Calculated properties

With PBE+D3(BJ), we obtain for As2Se3 in C2/m a formation energy per atom of -0.13 eV atom⁻¹. In experiments on As2Se3 (P21/c), the formation enthalpy is -85.9 kJ/mol, or -0.178 eV per atom (at 298 K, by fluorine combustion calorimetry).
Calculations on the platinum nickel palladium silicide Pt₂NiPdSi₄ in Pm with RPBE yield a formation energy per atom of -0.53 eV atom⁻¹.
Calculations on a Hg substitutional on Ga in InGaZnO₄ (indium gallium zinc oxide) in R3m (1 out of 4) with r2SCAN+rVV10 yield a net spin magnetisation per cell of 0.997 μB and a maximum local spin moment of 0.241 μB.
With HSE, we obtain for a neutral Ta vacancy defect in Na₃TaS₄ (sodium tetrathiotantalate) in P4̄3m (32-site supercell) (remark: doubtful: the run may have ended in a false, metastable or unconverged electronic or spin state) a calculated largest gap near E_F of 0.996 eV and a calculated highest occupied to lowest unoccupied eigenvalue gap of 0.996 eV.
With GGA-PBEsol, we obtain for Nb₂CN in R3̄m a near-Fermi-level density of states (DOS, window half-width ≈ 0.2 eV) of 0.311 states/eV per atom and a mean carrier speed at the Fermi energy of 7.239 10⁵ m/s.
With GGA-PBE, we obtain for the (110) face of Mn-Co-Au compound Mn₂CoAu in P4/mmm (d_slab = 4.2 Å) (remark: not the ground state) a calculated band gap E_g of 0.00 eV.
With GGA-PBEsol, we obtain for SiC in P63/mmc (remark: doubtful) a near-Fermi-level density of states (DOS, window half-width ≈ 0.4 eV) of 0.091 states/eV per atom.
Calculations on the (11-20) surface of wurtzite SiGe in P63mc (7.9 Å film, hydrogen-capped) with GGA-PBE yield a γ (relative to bulk and molecular H₂) of 0.239 J m-2.
Calculations on Si2GeC in I212121 with GGA-PBEsol yield an average volume per atom of 15.2 Å^3/atom.
With r2SCAN+D3(BJ), we obtain for W4Se7S in R3m an average volume per atom of 20.3 Å^3/atom.
Calculations on a (111)-cut slab of Ni-Ga compound Ni₃Ga (≈8 Å thick, Ga → Al substitution at the outermost Ga sites) with GGA-PBEsol yield a magnetic moment per atom of 0.19 μ_B/atom.
Calculations on a neutral Si-on-Sn antisite in zinc blende Si₀.₅Sn₀.₅ (tin-rich, 32 atoms/cell) with GGA-PBEsol yield a formation enthalpy of -0.30 eV.
Calculations on chalcopyrite-type zinc tin antimonide (110) (d_slab = 8.9 Å) with optB88-vdW yield a VBM depth below vacuum of 4.56 eV.
Calculations on an Au substitutional on Ag (next to 9 Ag and 3 In) in Ag-In compound Ag₃In in P6̄m2 (doped with 3.7% gold) with GGA-PBE yield a lattice parameter a of 3.077 Å, a unit cell dimension c of 9.478 Å, a ⟨d⟩ from the doped site to its 12 NNs of 3.017 Å and a relative change in volume per atom of -0.269 %.
With GGA-PBE, we obtain for a sheet of Sn2Ge6S3Se5 an electron effective mass m* of 0.25 m_e.
With LDA, we obtain for Li₃PS₂Se₂ (100) in P4̄2₁m (d_slab = 6.2 Å) a calculated minimum direct band gap of 2.563 eV.
With GGA-PBEsol, we obtain for Zr₄CN₃ in Pm3̄m an average volume per atom of 12.0 Å^3/atom.
With GGA-PBE, we obtain for a neutral Ta-on-Y antisite in M'-type yttrium orthotantalate (24 atoms per supercell, pure elements as reference) a formation enthalpy of 5.77 eV.
Calculations on VSiC₂ in P6₃mc with GGA-PBEsol yield a near-Fermi-level density of states (DOS, window half-width ≈ 0.4 eV) of 0.533 states/eV per atom.
With GGA-PBE, we obtain for TiHfGe₂Si₂ in C2 an average volume per atom of 16.2 Å^3/atom.
With PET-OMat-S (machine-learned potential), we obtain for 1T'-TaTe2 in C2/m an average volume per atom of 28.1 Å^3/atom. In experiments on it, the volume is 26.32 Å³/atom (diffraction).
With r²SCAN, we obtain for the magnesium copper antimonide Mg₆CuSb in Amm2 a lattice parameter a of 4.925 Å, a b of 6.134 Å and a unit cell dimension c of 11.26 Å.
Calculations on a (001)-cut slab of Rh-Co compound RhCo (~8 Å thick ({10-11} of the parent hexagonal lattice), outermost Co replaced by Ru) with GGA-PBE yield a workfunction of 5.07 eV.
Calculations on Ga2Al2NAs3 in Pm with GGA-PBE yield an average volume per atom of 20.3 Å^3/atom.